Simulation summary

With PET-OMAD-S (machine-learned potential), we obtain for a two-dimensional (2D) nanosheet of GeSb2S2Te2 [#160] (1-layer-thick film) (remark: doubtful: it includes the strain energy of another functional's geometry) a formation energy per atom of -0.12 eV per atom.

Calculations on a two-dimensional (2D) nanosheet of CuSnO2 (copper tin oxide) [#99] (1-layer-thick film) with PBE+D3(BJ) yield a formation energy per atom of -0.74 eV per atom.

With DFT (LDA), we obtain for NbTaCN [#156] (remark: doubtful: it includes the strain energy of another functional's geometry) a formation energy per atom of -0.93 eV per atom.

Calculations on Ge13Si [R3m] with SevenNet-l3i5 (machine-learned potential) yield a formation energy per atom of 0.00 eV per atom.

Calculations on HfGeO4 [I41/a] with DFT (PBEsol) yield a formation energy per atom of -2.75 eV per atom.

Calculations on Bi2Sb2Se3TeS2 [#6] with PET-MAD-S 1.6+D3(BJ) (machine-learned potential) yield a formation energy per atom of -0.35 eV per atom.

With SevenNet-l3i5 (machine-learned potential), we obtain for TaWTi6C8 (tantalum tungsten titanium carbide) [#10] a formation energy per atom of -0.79 eV per atom.

With DFT (PBE), we obtain for MoGeSi [#11] a formation energy per atom of -0.31 eV per atom.

With PBEsol+D3(BJ), we obtain for MgHgI4 [P21/m] (remark: doubtful: it includes the strain energy of another functional's geometry) a formation energy per atom of -1.00 eV per atom.

With DFT (PBE), we obtain for InAl3O6 [R3] a formation energy per atom of -2.56 eV per atom.

Calculations on Cd4TeSe3 [#221] with PET-OMat-S (machine-learned potential) yield a formation energy per atom of -0.41 eV per atom.

Calculations on Ca2TiSnO6 (calcium titanium tin oxide) [#146] with DFT (LDA) (remark: doubtful: it includes the strain energy of another functional's geometry) yield a formation energy per atom of -3.01 eV per atom.

With PET-MAD-S 1.6 (machine-learned potential), we obtain for Pt2TeSe3 [P2/m] (remark: doubtful: it includes the strain energy of another functional's geometry) a formation energy per atom of -0.42 eV per atom.

When GaN (P63mc) is measured, the formation enthalpy is -130 kJ/mol, or -0.67 eV per atom (a quantity whose measured values have been debated). With revPBE+D3(BJ), we obtain for α-GaN (remark: doubtful: it includes the strain energy of another functional's geometry) a formation energy per atom of -0.66 eV per atom.

Calculations on Cs2AlGaS4 (cesium aluminum gallium sulfide) [#5] with SCAN (remark: doubtful: it includes the strain energy of another functional's geometry) yield a formation energy per atom of -1.42 eV per atom.

Calculations on InGa3O6 [R3] with PBE+D3 (remark: doubtful: it includes the strain energy of another functional's geometry) yield a formation energy per atom of -1.88 eV per atom.

With rev-vdW-DF2, we obtain for a two-dimensional (2D) nanosheet of Sb4Se3Te3 [#12] (1-layer-thick film) a formation energy per atom of -0.13 eV per atom.

With DFT (PBE), we obtain for HfTaW2O8 (hafnium tantalum tungsten oxide) [#2] (remark: doubtful: it includes the strain energy of another functional's geometry) a formation energy per atom of -2.32 eV per atom.

In experiments on ZrS2 (P-3m1), the formation enthalpy is -135.3 kcal/mol (298 K). With PBE+D3(BJ), we obtain for ZrS2 (zirconium sulfide) [#194] a formation energy per atom of -1.50 eV per atom.

With DFT (LDA), we obtain for a sheet of SnSSe [P21/m] (1 layer) (remark: doubtful: it includes the strain energy of another functional's geometry) a formation energy per atom of -0.38 eV per atom.

Calculations on Ni6CuAu5 [Pmm2] with DFT (PBEsol) yield a formation energy per atom of 0.25 eV per atom.

With DFT (PBEsol), we obtain for BiSbP2O10 [#2] a formation energy per atom of -1.51 eV per atom.

With DFT (PBEsol), we obtain for the Mn-Fe-Co compound MnFeCo [#156] (remark: doubtful) a formation energy per atom of 0.06 eV per atom.

Calculations on AlIn3Ga2As6 (aluminum indium gallium arsenide) [#1] with PET-OMat-S (machine-learned potential) yield a formation energy per atom of -0.30 eV per atom.

With PW91, we obtain for In4GaSb5 (indium gallium antimonide) [#44] (remark: doubtful: it includes the strain energy of another functional's geometry) a formation energy per atom of -0.12 eV per atom.

With DFT (LDA), we obtain for Al3B3N3SbP2 [#189] (remark: doubtful: it includes the strain energy of another functional's geometry) a formation energy per atom of -0.41 eV per atom.

With DFT (r2SCAN), we obtain for Al5In2AsSb6 [#8] a formation energy per atom of -0.29 eV per atom.

With PET-OMat-S (machine-learned potential), we obtain for Ga6PN2As3 [#157] a formation energy per atom of -0.19 eV per atom.

Calculations on SnSiO4 [#69] with DFT (PBE) (remark: doubtful: it includes the strain energy of another functional's geometry) yield a formation energy per atom of -1.91 eV per atom.

Calculations on Au3In2GaSb2 (gold indium gallium antimonide) [#25] with DFT (PBE) yield a formation energy per atom of -0.05 eV per atom.

With DFT (PBEsol), we obtain for trirutile Ta2MgO6 a formation energy per atom of -2.96 eV per atom.

Calculations on AlIn3Ga2Sb6 (aluminum indium gallium antimonide) [#1] with DFT (PBE) yield a formation energy per atom of -0.12 eV per atom.